At the DFT-PBE level, B1 tantalum carbide (at 15 GPa) (remark: without LO-TO splitting) shows a top optical phonon of 592 cm⁻¹.
According to DFT-PBEsol, CdAs2 (I4122) (-0.8% biaxial strain in the (001) plane) (remark: without LO-TO splitting) has a top optical phonon of 254 cm⁻¹.
According to PET-OMAD-S (machine-learned potential), antiperovskite InLu$_3$N (Pm$\bar{3}$m) (remark: without LO-TO splitting) has a top optical phonon of 402 cm⁻¹.
At the DFT-PBEsol level, tetragonal rubidium azide (P4/mmm) (at 4 GPa) (remark: without LO-TO splitting) shows a top optical phonon of 2203 cm⁻¹. Measurements on RbN3 (I4/mcm) at ambient pressure find a highest zone-centre phonon of 2008 cm⁻¹ (infrared).
According to DFT-PBEsol, trigonal Zn$_2$CdS$_2$Te (P3m1) (remark: without LO-TO splitting) has a top optical phonon of 319 cm⁻¹.
At the DFT (r2SCAN) level, Cr3Si-type IrMo$_3$ (cell parameters taken from Nb$_3$Ir) (remark: without LO-TO splitting) shows a top optical phonon of 176 cm⁻¹.
According to PET-MAD-S 1.6 (machine-learned potential), tetragonal RuTaGe (P4/nmm) (remark: without LO-TO splitting) has a top optical phonon of 268 cm⁻¹.
At the DFT-PBEsol level, tetragonal Zr$_2$TiN$_3$ (I4/mmm) (remark: without LO-TO splitting) shows a top optical phonon of 615 cm⁻¹.
At the PET-OMAD-S (machine-learned potential) level, alpha-molybdenum diboride (P6/mmm) (at 5 GPa) (remark: without LO-TO splitting) shows a top optical phonon of 870 cm⁻¹.
At the DFT (LDA) level, ScAg2Ga (Fm-3m) (remark: without LO-TO splitting) shows a top optical phonon of 226 cm⁻¹.
According to DFT-PBEsol, cubic calcium fluoride (remark: without LO-TO splitting) has a top optical phonon of 319 cm⁻¹. Experiment gives it a highest zone-centre phonon of 320 cm⁻¹ (fluorite, Raman spectroscopy).
At the DFT (r2SCAN) level, cubic Li$_2$NaP (Fm$\bar{3}$m) (remark: without LO-TO splitting) shows a top optical phonon of 350 cm⁻¹.
At the DFT-PBE level, trigonal ZnCdBeTe$_3$ (P3m1) (remark: without LO-TO splitting) shows a top optical phonon of 455 cm⁻¹.
At the PET-OMAD-S (machine-learned potential) level, cubic Ir$_3$Hf (Pm$\bar{3}$m) (remark: without LO-TO splitting) shows a top optical phonon of 177 cm⁻¹.
According to DFT (r2SCAN), trigonal AuCuPd$_2$ (P3m1) (remark: without LO-TO splitting) has a top optical phonon of 231 cm⁻¹.
According to PET-MAD-S 1.6 (machine-learned potential), hexagonal MoW$_2$N$_3$ (P$\bar{6}$m2) (remark: without LO-TO splitting) has a top optical phonon of 479 cm⁻¹.
At the DFT (r2SCAN) level, HfWSi (P3m1) (remark: without LO-TO splitting) shows a top optical phonon of 433 cm⁻¹.
According to DFT (r2SCAN), hexagonal niobium diboride (+1% [0001] uniaxial strain) (remark: without LO-TO splitting) has a top optical phonon of 802 cm⁻¹.
At the PET-OMAD-S (machine-learned potential) level, γ-titanium aluminide (remark: without LO-TO splitting) shows a top optical phonon of 304 cm⁻¹.
According to DFT (r2SCAN), cubic Ga$_2$Au (Fm$\bar{3}$m) (-1.2% [001] uniaxial strain) (remark: without LO-TO splitting) has a top optical phonon of 150 cm⁻¹.
At the DFT (r2SCAN) level, B2 AuLu (+3% equibiaxial strain in (001), other strain components zero) (remark: without LO-TO splitting) shows a top optical phonon of 71 cm⁻¹.
According to DFT-PBEsol, fcc scandium dihydride (remark: without LO-TO splitting) has a top optical phonon of 1208 cm⁻¹.
At the DFT-PBEsol level, B3 aluminum phosphide (remark: without LO-TO splitting) shows a top optical phonon of 434 cm⁻¹. Experimentally, it has a zone-centre TO phonon of 439 cm⁻¹ (sphalerite, 298 K).
According to DFT-PBEsol, niningerite (magnesium sulfide) (biaxially strained by +1% in the (001) plane) (remark: without LO-TO splitting) has a top optical phonon of 259 cm⁻¹. In the lab, unstrained MgS (Fm-3m) shows a highest zone-centre phonon of 240 cm⁻¹ (infrared spectroscopy).
At the DFT-PBEsol level, 2H-silver gallium oxide (remark: without LO-TO splitting) shows a top optical phonon of 684 cm⁻¹. Experimentally, AgGaO2 (3-layer polytype, R-3m) has a highest zone-centre phonon of 674 cm⁻¹ (powder, Raman).
According to PET-OMat-S (machine-learned potential), hexagonal Mo$_2$NbCN$_2$ (P$\bar{6}$m2) (remark: without LO-TO splitting) has a top optical phonon of 615 cm⁻¹.
According to DFT-PBEsol, zinc-blende ZnO (at 3 GPa) (remark: without LO-TO splitting) has a top optical phonon of 401 cm⁻¹. Experiment gives ZnO (P63mc) at ambient pressure a highest zone-centre phonon of 551.7 cm⁻¹ (single crystal, 10 K, inelastic neutron scattering).
At the PET-MAD-S 1.6 (machine-learned potential) level, tetragonal NbVHfN$_3$ (I4mm) (remark: without LO-TO splitting) shows a top optical phonon of 641 cm⁻¹.
According to DFT-PBEsol, tetragonal ordered Ga$_{0.5}$Al$_{0.5}$N (P4/mmm) (-2% [001] uniaxial strain) (remark: without LO-TO splitting) has a top optical phonon of 684 cm⁻¹.
According to PET-OMAD-S (machine-learned potential), cubic Pb$_3$La (Pm$\bar{3}$m) (at 2 GPa) (remark: without LO-TO splitting) has a top optical phonon of 113 cm⁻¹.
According to DFT (r2SCAN), tetragonal Ti$_2$ZrHfN$_4$ (I$\bar{4}$m2) (remark: without LO-TO splitting) has a top optical phonon of 568 cm⁻¹.
At the DFT-PBEsol level, antifluorite sodium oxide (at 5 GPa) (remark: without LO-TO splitting) shows a top optical phonon of 336 cm⁻¹.